DFT results

compound & symmetry & system & experimental value & method & remark & result \\
\hline
O21 Sr9 W4 & R-3c, rhombohedral & - & - & r2SCAN meta-GGA & - & net spin moment 0.00 μB per atom \\
Ge1 Sc3 Se2 (105) & Immm, orthorhombic & - & - & r2SCAN meta-GGA & - & specific surface energy 0.74 J/m2 \\
Na1 S4 Sb1 Sr2 & Cm, monoclinic & - & - & HSE06 hybrid DFT & - & calculated band-gap energy 1.98 eV \\
Sb6 Te13 & P-3m1, trigonal & - & - & r²SCAN+rVV10 & - & D_calc 6.28 g/cc; formation energy with respect to competing phases 36 meV atom⁻¹; cohesive energy E_c 2.64 eV/atom; N(E_F) 0.21 per eV per atom \\
Au3 Gd1 O6 & C2/c, monoclinic & - & - & HSE06, on the structure from r²SCAN & - & ion-clamped dielectric constant from the HSE06 hybrid functional 5.76 \\
Ag1 In6 Se7 & R-3, rhombohedral & - & - & anisotropic Eliashberg theory in r²SCAN & - & Tc within anisotropic Migdal-Eliashberg theory at the r2SCAN level 4.2 K \\
SrCaNi2H6 & P4/mmm & - & - & r2SCAN meta-GGA & - & width of the transparency window above the lowest plasmon 0.09 eV; hyperbolic bandwidth 0.00 eV; CIELAB chroma 18; L* 44; a* (CIE 1976 L*a*b*) -1; yellowness (b*) -18 \\
BaCaIr4 & F-43m & - & - & r2SCAN meta-GGA & - & D_calc 13.70 g/cc; formation energy with respect to competing phases 195 meV atom⁻¹; cohesive energy E_c 5.69 eV/atom; N(E_F) 0.66 per eV per atom \\
baddeleyite-type tantalum oxynitride & - & temperature: 300 & - & r2SCAN meta-GGA & - & r2SCAN Boltzmann-transport lattice thermal conductivity κ_l along the best-conducting direction at 300 K 25.20 W m-1 K-1; direction-averaged phonon thermal conductivity of the isotopically pure crystal at 300 K from the Boltzmann transport equation with r2SCAN 24.44 W m-1 K-1; four-phonon contribution to the total scattering rate of heat-carrying phonons at 300 K (BTE, r2SCAN) 2.4 %; Λ at κ_cum/κ_L = 0.5 (r2SCAN phonon BTE, 300 K) 70.6 nm; a-axis lattice thermal conductivity at 300 K (r2SCAN, phonon BTE) 24.05 W m-1 K-1; κ_L along b at 300 K (r2SCAN, phonon BTE) 25.20 W m-1 K-1 \\
ScAl14N15 & Cmc21 & - & - & r²SCAN, of the electrons alone, at long wavelengths & - & birefringence magnitude 0.047; refractive index 2.091 \\
Ni1 O4 Pt1 & Cmmm, orthorhombic & - & - & r²SCAN+U & the magnetic order is undecided & net spin moment 0.00 μB per atom \\
Ca1 Co2 Ru4 Sb7 Ta3 Ti1 V2 & R3m, rhombohedral & - & - & r2SCAN meta-GGA & - & cell volume per atom 19.6 Å³/atom \\
Cu1 Ir3 Na1 Sb2 Sn2 Ta3 (0001) & R3m, rhombohedral & - & - & r2SCAN meta-GGA & may be polar & specific surface energy 0.65 J/m2 \\
Cu1 O2 Pd1 & Pmmm, orthorhombic & - & - & Meep, on r²SCAN+U & - & wire-grid polarizer extinction ratio at 365 nm 6.8 dB; wire grid polarizer transmission (365 nm) 80 % \\
ordered In₀.₅Ga₀.₅N & Pna2₁, orthorhombic & - & In0.5Ga0.5N (alloy, wurtzite, P63mc): band gap 1.75 eV (film, 295 K, optical absorption) & HSE06 hybrid DFT & - & calculated smallest valence-to-conduction band separation at the same k-point 1.72 eV \\
Ag1 F3 Pb1 & Pnma, orthorhombic & - & - & HSE06 with spin-orbit coupling & - & calculated band-gap energy 3.55 eV \\
HgZnTe2 & I-42d & - & - & strained cells' levels (r²SCAN, without spin-orbit coupling) & - & valence-band deformation potential 2.6 eV \\
Ti3Co3BeB2 & P-62m & - & - & DFT (PBEsol) & - & elastic shear modulus 155 GPa; Young's modulus E 380 GPa \\
B4 In1 Li1 O10 Sr2 & P2₁/c, monoclinic & - & - & HSE06, on the structure from r²SCAN & - & ion-clamped dielectric constant from the HSE06 hybrid functional 2.84 \\
Be1 Li1 Sb1 (11-20) & P6₃mc, hexagonal & - & - & r2SCAN meta-GGA & - & specific surface energy 0.70 J/m2 \\
Ba3 O1 Si1 & I4/mcm, tetragonal & - & - & r2SCAN meta-GGA & - & cell volume per atom 30.9 Å³/atom \\
Cr1 F6 Mo1 & R-3, rhombohedral & - & - & r²SCAN+U+rVV10 & - & net spin moment 0.00 μB per atom \\
Ni4 Si1 & I4/m, tetragonal & - & - & r2SCAN meta-GGA & - & cell volume per atom 10.4 Å³/atom \\
Nb2 Ti1 & P-3m1, trigonal & - & - & r²SCAN+rVV10 & - & compression modulus 157 GPa \\
wurtzite silicon carbide & - & temperature: 300, bands: hse06, carriers: holes, doping: 19 & band gap 3.3 eV (2H, 298 K, indirect, approximate) & derived from HSE06 and from r²SCAN's bands fitted to HSE06's (with spin-orbit coupling) & - & calculated band gap with SOC 3.16 eV \\
C1 Ca2 Pd6 & Fm-3m, cubic & - & - & phonons alone in r²SCAN, at 300 K & - & r2SCAN electron mean free path at 300 K 32.1 nm \\
strontium metavanadate (011) & Pnma, orthorhombic & - & - & r2SCAN meta-GGA & - & specific surface energy 0.63 J/m2 \\
Be7 Mg1 O8 (11-21) & P3m1, trigonal & - & - & r2SCAN meta-GGA & may be polar & specific surface energy 1.10 J/m2 \\
Cd2 Hg1 & P6₃/mmc, hexagonal & - & - & r²SCAN+rVV10 & - & spin polarization of the current (negative for minority spin) 0.00 %; √⟨v_F²⟩ 12.40 10⁵ m/s; lowest plasma frequency ω_p along any direction 6.97 eV; resistivity × mean free path (ρλ) 12.4 10⁻¹⁶ Ω m²; ρλ along the best axis 12.3 10⁻¹⁶ Ω m²; resistivity scaling figure of merit ρ_0 × λ (worst axis) 12.7 10⁻¹⁶ Ω m² \\
Os3 Sc1 Ti2 (110) & P4/mmm, tetragonal & - & - & DFT (PBEsol) & - & work function φ 4.51 eV \\
Ca1 Co1 O6 Ti2 & P4₂/nmc, tetragonal & - & - & HSE06 hybrid DFT & - & calculated smallest valence-to-conduction band separation at the same k-point 3.14 eV; D_calc 4.63 g/cc; formation energy with respect to competing phases 32 meV atom⁻¹ \\
Be3 Ga1 Ni4 & Im-3m, cubic & - & - & DFT (PBEsol) & - & elastic shear modulus 49 GPa; Young's modulus E 135 GPa \\